{"compound": "ZnSc2S4", "space_group": "Fd-3m", "system": "wavelength: 470, thickness: 400, diameter: 20, bias: 0.8, gap: G0W0, bands: semilocal", "method": "a photodiode's simulation (drift-diffusion, with G0W0's gap and AMSET on r2SCAN's bands)", "PD bandwidth [GHz]": 19.32, "quantum efficiency at a wavelength of 470 nm [%]": 18, "bandwidth × quantum efficiency [GHz]": 3.39, "saturation photocurrent per unit area [A/cm²]": 5496.9}
{"compound": "AlSiO3", "space_group": "P-31m", "system": "temperature: 300, grain: 20, mass of: Si, mass: 70.8", "method": "Boltzmann equation in r2SCAN, with Si's mass set to 70.8", "κl,avg (300 K, BTE, r2SCAN, mass of one element modified) [W/m-K]": 53.27, "lattice thermal conductivity along the most conductive direction at room temperature (BTE, r2SCAN, atomic mass of one element changed) [W/m-K]": 59.13, "κ_lat along the lowest-conductivity axis (T = 300 K, BTE, r²SCAN, mass of one atomic species changed) [W/m-K]": 41.56, "κ_lat anisotropy ratio (max/min) at room temperature from the r2SCAN phonon BTE with mass substitution on a single element": 1.42, "orientationally averaged lattice thermal conductivity κl at room temperature with monoisotopic elements and mass substitution on one species (Peierls–Boltzmann equation, r2SCAN) [W/m-K]": 54.09, "mean relative phonon linewidth at room temperature (BTE, r2SCAN, one element's mass changed) [%]": 0.60}
{"compound": "orthorhombic AlYO3", "method": "HSE06", "cell volume per atom [Å^3/atom]": 10.1, "measured": "AlYO3 (P63/mmc): volume = 12.34 Å³/atom (diffraction)"}
{"compound": "AlSiCN", "space_group": "No. 156", "method": "a calculation of effective masses (r2SCAN on HSE06's structure, without spin-orbit coupling)", "splitting between the top two valence bands at the VBM [eV]": 0.00}
{"compound": "La2CoSb4", "space_group": "P-4m2", "method": "r2SCAN", "E_form [eV/atom]": -0.85}
{"compound": "ordered Mg0.75Cd0.25Se", "space_group": "No. 31", "system": "temperature: 300", "method": "Boltzmann equation in r2SCAN+rVV10", "lattice thermal conductivity (κxx + κyy + κzz)/3 at room temperature (r2SCAN, BTE) [W/m-K]": 6.04, "vdW-corrected r2SCAN phonon thermal conductivity κph in the direction of poorest heat conduction at room temperature [W/m-K]": 5.39, "max-to-min anisotropy ratio of the phonon thermal conductivity at room temperature from r²SCAN BTE calculations": 1.23, "r2SCAN Boltzmann-equation mean phonon linewidth relative to frequency at room temperature [%]": 0.94, "r2SCAN BTE coherent share of κ_lat at room temperature [%]": 1.83}
{"compound": "InAgLi2", "space_group": "No. 216", "method": "r2SCAN", "smallest eigenvalue of the plasma frequency tensor [eV]": 7.53, "intermediate-to-maximum principal plasma frequency ratio": 1, "solar absorptance of a flat surface [%]": 16, "T_vis (daylight, 10 nm thick film) [%]": 67, "plasmonic FOM (−Re ε/Im ε) at 350 nm": 0.00, "R(350 nm) [%]": 37}
{"compound": "ScYSe3", "space_group": "No. 62", "method": "HSE06", "theoretical minimum direct energy gap [eV]": 2.34}